Simulation summary

| formula | symmetry | system | method | remark | result | experiment |
|---|---|---|---|---|---|---|
| In4C2Ge | R3m | - | rev-vdW-DF2 | - | D(E) averaged from about 0.2 eV below to about 0.2 eV above EF 0.318 states/eV per atom | - |
| LaLuO3 (lanthanum lutetium oxide) | No. 156 | - | PBEsol | - | calculated band gap 4.02 eV | LaLuO3 (perovskite, Pnma): optical gap = 5.6 eV |
| GeSc4Te7 | No. 164 | - | PBEsol | - | electron band mass 0.60 mₑ | - |
| cubic strontium titanate | - | +2% (111) biaxial strain | rigid-ion Morse (force field) | - | strain energy Es 10.86 meV/atom; direction-averaged in-plane stress σip (positive for tension) 6.960 GPa | - |
| K6S4Zn | No. 186 | at the lattice parameters of K6ZnSe4 | r2SCAN | - | mean nearest-neighbor separation 2.879 Å; mean distance between the S site and its first-shell neighbors 2.459 Å | - |
| As2Ga4NP | No. 8 | - | PBE | doubtful: the result may have an error that comes from the set-up or the analysis | mean distance between the Ga site and its first-shell neighbors 2.297 Å | - |
| GeSi6Sn | No. 6 | - | HSE06 | doubtful: the step to a band edge, which was taken from another method's bands, may not hold here | calculated Eg^dir 0.916 eV | - |
| AlGa3P4 | No. 160 | - | PBE | - | a-axis lattice constant 3.893 Å; c lattice constant 76.25 Å; crystallographic density Dx 3.584 g/cc; mean nearest-neighbor separation 2.382 Å; minimum first-shell distance around Ga 2.382 Å; largest Ga–ligand distance in the first coordination shell 2.389 Å | - |
| Cd2BeSe3 | P3m1 | - | PET-OMAD-S (machine-learned potential) | - | frequency of the lowest Γ-point optical mode (negative values denote imaginary frequencies) 30.11 cm-1 | - |
| AgNaSc2Te4 | No. 123 | - | PET-OMAD-S (machine-learned potential) | - | bulk elastic modulus 55 GPa | - |
| ZrSn2Se6 | - | sheet | LDA | - | heat of formation -0.57 eV/atom | - |
| AlAuNi2Sb2 | No. 160 | -1.2% (0001) biaxial strain | r2SCAN+rVV10 | - | D(E) averaged from about 0.2 eV below to about 0.2 eV above EF 0.368 states/eV per atom | - |
| HfO8Zr3 | No. 115 | +0.8% uniaxial strain parallel to [110] | GLLB-SC | doubtful | orientationally averaged effective hole mass (harmonic average) 1.673 mₑ | - |
| marcasite-type FeSe2 | Pnnm | - | GW (G₀W₀@PBE) | - | calculated Eg^dir 0.879 eV | - |
| NbO6RuSr2 | No. 123 | - | r2SCAN | doubtful | spin polarization near EF -77.02 % | - |
| Al3Co | No. 221 | -1.2% uniaxial strain parallel to [111] | WC | doubtful | average Fermi velocity 5.553 10⁵ m/s | - |
| CdMg6O8Zn | No. 123 | under biaxial strain of +1.5% in the (001) plane, other dimensions fixed | PBE | - | calculated band gap 1.28 eV | - |
| epsilon-Ag3Sn | Pmmn | +0.8% biaxial strain in the (010) plane | CHGNet 0.3.0 (machine-learned potential) | - | strain energy Es 0.477 meV/atom; direction-averaged in-plane stress σip (positive for tension) 0.477 GPa | - |
| tetragonal titanium hydride | - | -0.8% (001) biaxial strain | PET-OMAD-S (machine-learned potential) | without LO-TO splitting | highest Γ-point phonon frequency 1329 cm-1 | - |
| LiInO2 (lithium indium oxide) | No. 92 | - | LDA | doubtful: it includes the strain energy of another functional's geometry | heat of formation -1.89 eV/atom | - |
| CoAl (cobalt aluminide) | No. 221 | at the lattice parameters of IrAl | PBE | - | max. atomic spin moment ms 0.004 μ_B; Poisson's ratio (Hill) 0.197; polycrystalline P-wave velocity 5.740 km/s; speed of sound (shear waves, polycrystal) 3.527 km/s; ΘD (elastic) 483.4 K | unstrained CoAl (Pm-3m): Debye temperature = 630 K (calorimetric, adiabatic low-temperature calorimetry) |
| Si2TiW | No. 25 | +2% (001) biaxial strain | PBEsol | - | V/N 14.7 Å^3/atom | - |
| BaBi2Co2O7 | No. 5 | - | PBE+U | - | net magnetization 0.00 Bohr magnetons per atom | - |
| PbGeO3 (lead metagermanate) | No. 155 | - | MACE-MPA-0+D3(BJ) (machine-learned potential) | - | heat of formation -1.42 eV/atom | - |
| GaN3ScY | No. 44 | -3% (001) biaxial strain | MACE-MPA-0+D3(BJ) (machine-learned potential) | - | strain energy Es 26.86 meV/atom; direction-averaged in-plane stress σip (positive for tension) -12.80 GPa | - |
| AlSb | F-43m | - | BLYP | doubtful | one-third of the trace of the high-frequency dielectric tensor 12.70 | electronic permittivity = 9.88 (cubic) |
| As2In4PSb | No. 25 | +1.2% (001) biaxial strain | GFN1-xTB (tight binding) | - | strain energy Es 1.163 meV/atom; direction-averaged in-plane stress σip (positive for tension) 0.524 GPa | - |
| Ge2Hg3K2S8 | No. 5 | +3.38% shear, axes [001] and [010] | PET-MAD-S 1.6 (machine-learned potential) | - | strain energy Es 0.945 meV/atom; τ 0.349 GPa | - |
| MoO9TeW | No. 156 | - | PET-MAD-S 1.6 (machine-learned potential) | - | V/N 13.6 Å^3/atom | - |
| BiIn2GaSe6 | R3 | - | PBE | - | orientationally averaged effective hole mass (harmonic average) 0.578 mₑ | - |
| MgO2Zn | No. 156 | -3% [0001] uniaxial strain, lateral dimensions fixed | rigid-ion Morse (force field) | - | frequency of the lowest Γ-point optical mode (negative values denote imaginary frequencies) 144.2 cm-1 | - |
| FeSi-type ruthenium monosilicide | No. 198 | - | vdW-DF-C09 | - | heat of formation -0.65 eV/atom | RuSi (phase not stated): formation enthalpy = -15.9 kcal/mol, or -0.345 eV/atom (298 K) |